Calculated properties

Cs2AgBiBr6 in Fm-3m, -2.25% uniaxial strain along [111], other dimensions held / PET-MAD-S 1.6 (machine-learned potential) / energy relative to the unstrained cell: 2.034 meV/atom / uniaxial stress, positive in tension: -0.814 GPa
ordered Ba0.5Sr0.5HfO3 in R3m / DFT (PBE) / hole mass (harmonic mean over directions): 1.175 m_e
Sn3GeSe8 in P-3m1 / PBE+D3(BJ) / volume: 24.7 Å³ per atom
Zr4AgCu in C2/m, +2.25% uniaxial strain along [010] / r2SCAN meta-GGA / volume: 20.5 Å³ per atom
BaTiO3 in Amm2, +1.5% biaxial strain in the (010) plane / PET-OMat-S+D3(BJ) (machine-learned potential) / volume: 13.5 Å³ per atom [experiment: unstrained BaTiO3 (Amm2): volume = 12.87 Å³/atom (diffraction)]
CaF2 in Fm-3m, -1% biaxial strain in the (111) plane / AM05 / volume: 13.4 Å³ per atom [experiment: unstrained CaF2 (Fm-3m): volume = 13.59 Å³/atom (298 K, diffraction)]
Co4Al3Fe in P4/mmm, +3% biaxial strain in the (100) plane / MACE-MPA-0 (machine-learned potential) / energy relative to the unstrained cell: 18.57 meV/atom / mean in-plane stress, positive in tension: 8.285 GPa
Rb3NbSe4 in I-42m / DFT (PBE) / lattice constant a: 7.371 Å / lattice constant c: 13.74 Å / density: 2.958 g/cm³ / mean distance to the nearest neighbour: 2.793 Å
CrNbS4, atomically thin sheet / DFT (PBE) (remark: not the ground state) / density of states within about 0.2 eV of the Fermi level: 0.496 states/eV per atom / spin polarisation near the Fermi level: 38.93 % / largest spin moment on one atom: 2.393 μB
Li4CoCuIn2 in R3m, +0.75% biaxial strain in the (11-20) plane / MACE-MPA-0 (machine-learned potential) / volume: 15.7 Å³ per atom
cubic PbZrO3 in Pm-3m / PBE0 / theoretical smallest direct gap: 4.156 eV
ordered Sn0.25Ge0.25Si0.5O2 in P3 / DFT (PBE) / energy of formation: -2.10 eV per atom
rutile SnO2 in P42/mnm / DFT (PBE) / volume: 12.6 Å³ per atom [experiment: volume = 11.97 Å³/atom (diffraction)]
RuSbAs in Pmn21, -1% biaxial strain in the (010) plane / PET-OMat-S (machine-learned potential) / energy relative to the unstrained cell: 3.354 meV/atom / mean in-plane stress, positive in tension: -2.765 GPa
ordered Mg0.75Zn0.25O in Cmmm, +0.5% uniaxial strain along [100] / MACE-MPA-0 (machine-learned potential) / volume: 9.8 Å³ per atom
fluorite-type IrO2 / MACE-MPA-0 (machine-learned potential) / energy relative to the Pa-3 structure: 282.4 meV/atom
Pb2AlBiO6 in Fm-3m, at 12 GPa / DFT (PBEsol) / volume: 11.9 Å³ per atom
ordered TiSnS2.5Te1.5 in Pm, -2.4% biaxial strain in the (001) plane / PBE+D3(BJ) / volume: 23.0 Å³ per atom
TiSSe in P63mc, on the lattice of SnSSe / DFT (PBE) / theoretical band gap: 0.24 eV
ordered MnPS1.5Se1.5 in Cm, -1.5% biaxial strain in the (001) plane, other dimensions held / LDA+U / net moment: 0.00 μB per atom
CoNi7Ge4Si4 in Pm / SevenNet-0 (machine-learned potential) / bulk modulus: 152 GPa
ordered In0.5Al0.5Sb in P-4m2 / WC / volume: 32.2 Å³ per atom
MnSn2 in I4/mcm, -0.75% biaxial strain in the (100) plane / PET-OMat-S (machine-learned potential) / volume: 19.1 Å³ per atom [experiment: unstrained MnSn2 (I4/mcm): volume = 20.13 Å³/atom (diffraction)]
ordered Mg0.5Hg0.5Se0.75Te0.25 in Cm / PBEsol+D3(BJ) (remark: doubtful: the gap is so narrow that the bands may be inverted) / mean electron mass: 0.07 electron masses
Ge5C in I-4m2 / r2SCAN meta-GGA / density: 5.499 g/cm³ / mean distance to the nearest neighbour: 2.271 Å / lattice constant a: 3.750 Å / lattice constant c: 16.11 Å / mean distance from the C site to its 4 nearest neighbours: 2.155 Å
marcasite-type RuP2 in Pnnm, +3% uniaxial strain along [100], other dimensions held / GW (G₀W₀@PBE) / theoretical smallest direct gap: 1.300 eV
PtNi3Sn4 in R3m / RPBE / volume: 18.5 Å³ per atom
LiScFe2O4 in P4/mmm / HSE03 / net moment: 0.93 μB per atom
Zr2PbO3 in P-6m2 / DFT (PBE) (remark: doubtful: it relaxed to a cell whose proportions differ from the given one's by over 8%) / density of states within about 0.2 eV of the Fermi level: 0.627 states/eV per atom
Cd3SSeTe in P3m1 / SevenNet-0 (machine-learned potential) / elastic constant C44: 10.20 GPa / Poisson's ratio (Hill average): 0.370 / longitudinal speed of sound in a polycrystal: 3.296 km/s / transverse speed of sound in a polycrystal: 1.499 km/s / elastic Debye temperature: 160.8 K
VPt6Si6 in P6/mmm, at 10 GPa / DFT (PBEsol) / net moment: 0.18 μB per atom
W2Se3Te in P-6m2, P3m1 order with 15% unlike pairs / vdW-DF-C09 / theoretical band gap: 0.33 eV